Br1 I2 Sc1 (Cm, monoclinic); PET-OMat-S+D3(BJ) (machine-learned potential); volume: 41.1 Å³ per atom
Ba2Sb2O7 (Imma); SevenNet-l3i5 (machine-learned potential) (remark: without LO-TO splitting); highest zone-center phonon frequency: 696 cm⁻¹
Sc2CO (R-3m); MACE-MPA-0 (machine-learned potential) (remark: without LO-TO splitting); highest zone-center phonon frequency: 560 cm⁻¹
Au1 Zn1 (P4/nmm, tetragonal), same cell size and shape as AuAl; r2SCAN; density of states within about 0.4 eV of the Fermi level: 0.322 states/eV per atom
Ag3 Bi2 Fr1 Rb2 (R-3m, rhombohedral); PBEsol; elastic Debye temperature: 120.5 K
silver zinc iodide (P-42m, tetragonal); PET-MAD-S 1.6 (machine-learned potential) (remark: without LO-TO splitting); highest zone-center phonon frequency: 178 cm⁻¹
CdSn2As2 (R-3m); LDA; lowest optical phonon at the zone centre (negative if imaginary): 63.83 cm⁻¹
Au1 Cr1 S2 (R-3m, rhombohedral); PBEsol+DMFT; largest lasting moment of a d shell in the paramagnet: 3.119 μB; largest instantaneous moment of a d shell: 3.326 μB
Mo3 Ni1 Ta2 (R-3m, rhombohedral); HSE03+SOC; density of states within about 0.2 eV of the Fermi level: 0.983 states/eV per atom
CuAl2-type Ta2Ni, under biaxial strain of +3% in the (001) plane; r2SCAN; lattice constant a: 6.374 Å; lattice constant c: 4.742 Å; density: 14.50 g/cm³; mean distance to the nearest neighbour: 2.574 Å; shortest distance from Ni to its first shell of neighbours: 2.371 Å; longest distance from Ni to its first shell of neighbours: 2.676 Å [measured: unstrained Ta2Ni (I4/mcm): a = 6.197, c = 4.86 Å (diffraction)]
GeRu2O6 (P-31m); r2SCAN (remark: without LO-TO splitting); highest zone-center phonon frequency: 782 cm⁻¹
Mg4 Te5 Zn1 (R3m, rhombohedral); PBEsol; volume: 32.2 Å³ per atom
Ga2 S2 Te1 (Cc, monoclinic); LDA; mean electron effective mass: 0.23 electron masses
Ge3 Si2 Sn1 (P3m1, trigonal); HSE06; volume: 23.7 Å³ per atom
BaSrAg2P2 (P-3m1); PET-OMAD-S (machine-learned potential); formation energy: -0.77 eV per atom
Bi2 Cu1 Li1 Sr2 (P-6m2, hexagonal); PBEsol; lowest optical phonon at the zone centre (negative if imaginary): 54.04 cm⁻¹
Pd1 Pt2 Y1 (Cmmm, orthorhombic); r2SCAN; volume: 17.2 Å³ per atom
Co3 Cu8 Ni1 (P-3m1, trigonal); PBEsol+SOC; density of states within about 0.4 eV of the Fermi level: 0.802 states/eV per atom; largest spin moment on one atom: 1.507 μB; largest orbital moment on one atom, in size: 0.075 μB
c-trizirconium tetranitride; Hartree-Fock (remark: without LO-TO splitting); highest zone-center phonon frequency: 765 cm⁻¹
Ba2 Br3 H3 O3 Sr1 (R3, rhombohedral), [11-20] axis strained by +2%, remaining dimensions unchanged; r2SCAN; static dielectric constant: 9.2
MoPt2-type VPt2, under biaxial strain of -2.25% in the (010) plane; PBEsol+DMFT; calculated band gap: 0.00 eV
Ca1 In2 La4 N2 Sr1 (I4/mmm, tetragonal), +3.6% strain applied along the [110] axis; PBEsol (remark: doubtful: the average over energy may be far from the value at the Fermi level itself, and can even change the other way); density of states within about 0.2 eV of the Fermi level: 0.537 states/eV per atom
O6 Ta1 V1 W1 (P42nm, tetragonal); r2SCAN (remark: not the ground state); density of states within about 0.4 eV of the Fermi level: 0.312 states/eV per atom; spin polarisation near the Fermi level: 19.40 %
Al3 Hf1 Ni1 Rh2 Ti2 (Amm2, orthorhombic); r2SCAN+rVV10; density of states within about 0.2 eV of the Fermi level: 0.352 states/eV per atom